At the HSE06 hybrid DFT level, orthorhombic PdPt$_{3}$Cu$_{2}$Al$_{2}$ (Fmm2) shows an atomic volume of 14 Å³ per atom. According to r²SCAN+D3(BJ), Sb2Ga2STe5 (Cm) has an atomic volume of 29 Å³ per atom. At the EAM (force field) level, monoclinic CoNiCu$_{5}$ (C2/c) shows an atomic volume of 12 Å³ per atom. According to r²SCAN+D3(BJ), monoclinic ZrSe$_{3}$ (P2$_{1}$/m) has an atomic volume of 24 Å³ per atom. In experiments on ZrSe3 (P21/m), the volume is 23.89 Å³/atom (diffraction). According to MACE-MPA-0 (machine-learned potential), triclinic InAl$_{5}$P$_{2}$Bi$_{4}$ (P1) has an atomic volume of 29 Å³ per atom. At the GGA-PBEsol level, Nb2V2N5 (Cm) shows an atomic volume of 10 Å³ per atom. According to HSE06 hybrid DFT, monoclinic Be$_{2}$Zn$_{3}$SSe$_{4}$ (Cm) has an atomic volume of 20 Å³ per atom. According to SevenNet-0 (machine-learned potential), tetragonal HfGeO$_{4}$ (P4/nbm) has an atomic volume of 10 Å³ per atom. As measured, HfGeO4 (I41/a) has a volume of 10.34 Å³/atom (diffraction). According to GGA-PBEsol, orthorhombic Zr$_{3}$SnN (Cmcm) has an atomic volume of 18 Å³ per atom. At the GGA-PBEsol level, orthorhombic V$_{3}$WRu$_{2}$ (Cmmm) shows an atomic volume of 13 Å³ per atom. At the r2SCAN meta-GGA level, hcp Li (P63/mmc) shows an atomic volume of 21 Å³ per atom. Measurements on it find a volume of 21.34 Å³/atom (78 K, diffraction). According to r2SCAN meta-GGA, rhombohedral InAu$_{2}$SbBi$_{2}$ (R3m) has an atomic volume of 27 Å³ per atom. According to MACE-MPA-0 (machine-learned potential), Au5Al (P-62m) has an atomic volume of 18 Å³ per atom. According to PET-MAD-S 1.6 (machine-learned potential), orthorhombic K$_{2}$LiInAs$_{2}$ (Cmce) has an atomic volume of 27 Å³ per atom. As measured, K2LiInAs2 (Cmce) has a volume of 26.55 Å³/atom (diffraction). According to EAM (force field), orthorhombic Fe$_{5}$Ag$_{4}$Ni (Pmmm) has an atomic volume of 14 Å³ per atom. According to optB86b-vdW, orthorhombic SrCd$_{6}$Zn$_{2}$Ag$_{2}$ (Amm2) has an atomic volume of 22 Å³ per atom. According to r2SCAN meta-GGA, monoclinic Ca$_{3}$Ir$_{2}$Ge$_{4}$ (C2/m) has an atomic volume of 21 Å³ per atom. At the SevenNet-0 (machine-learned potential) level, tetragonal Y$_{5}$Ag (P4/mmm) shows an atomic volume of 30 Å³ per atom. At the GGA-PBEsol level, monoclinic Ga$_{2}$Al$_{3}$PSb$_{3}$As (C2) (remark: doubtful: it relaxed to a cell whose proportions differ from the given one's by over 8%) shows an atomic volume of 26 Å³ per atom. At the EAM (force field) level, CoPd (P-6m2) shows an atomic volume of 13 Å³ per atom. According to HSE06 hybrid DFT, CsPbTlCl6 (P312) has an atomic volume of 38 Å³ per atom. According to GGA-PBEsol, orthorhombic HfO$_{2}$ (Pca2$_{1}$) has an atomic volume of 11 Å³ per atom. Measurements on HfO2 (P21/c) find a volume of 11.53 Å³/atom (diffraction). At the MACE-MPA-0 (machine-learned potential) level, Li8Be4Sn3Ge (P-43m) shows an atomic volume of 14 Å³ per atom. At the r2SCAN meta-GGA level, cubic HfS$_{2}$ (Fd$\bar{3}$m) shows an atomic volume of 23 Å³ per atom.